Calculations on SrLaGaO₄ (strontium lanthanum gallate) (I4mm) with DSH yield a computed electronic band gap of 6.02 eV.

Calculations on K4CdCl6 (R-3c) (-1.5% biaxial strain in the (0001) plane) with evGW0@r2SCAN yield a computed electronic band gap of 7.22 eV.

Experimentally, unstrained CaIrO3 (post-perovskite, Cmcm) has a band gap of 0.34 eV (resistivity). With HISS, we obtain for CaIrO₃ (calcium iridate) (P6₃22) (+1.5% biaxial (0001) strain at constant perpendicular cell length) a computed electronic band gap of 0.00 eV.

With r2SCAN, we obtain for V2Pt3 (Immm) (+3% biaxial strain in the (100) plane, other dimensions held) a computed electronic band gap of 0.00 eV.

Calculations on Sn₃PbO₈ (Pm) (+2% (001) biaxial strain) with HSE06 yield a computed electronic band gap of 1.61 eV.

Calculations on Pd₈Li (I4/mmm) (constrained to the Pd₈Cu lattice) with HSE06 yield a computed electronic band gap of 0.00 eV.

With HSE06, we obtain for Ti₃Te₄ (R3̄m) a computed electronic band gap of 0.00 eV.

Calculations on UNCl (P4/nmm) with r2SCAN (remark: doubtful) yield a computed electronic band gap of 0.00 eV.

With r2SCAN+SOC, we obtain for TaCr₇ (I4/mmm) (under an applied pressure of 6 GPa) a computed electronic band gap of 0.00 eV.

With HSE12, we obtain for Mg2Ga2S2Se3 (P-3m1) a computed electronic band gap of 2.01 eV.

With HSE06, we obtain for Mg2Hg3SSe4 (R3m) a computed electronic band gap of 0.68 eV.

With LAK, we obtain for V₂CoIrSi₂ (P4̄m2) (+2% strain applied along the [110] axis) a computed electronic band gap of 0.58 eV.

With HSEsol, we obtain for Ba₃Ti₂O₃S₄ (P6₃) a computed electronic band gap of 2.08 eV.

With r2SCANh, we obtain for Zn₂Ga₂S₂Se₃ (P3̄m1) a computed electronic band gap of 1.33 eV.

With HSE06, we obtain for Ti2RuNi2Si5 (P4mm) a computed electronic band gap of 0.00 eV.

Calculations on Ti₈AgPdZn₂ (I4/mmm) with PBEsol yield a computed electronic band gap of 0.00 eV.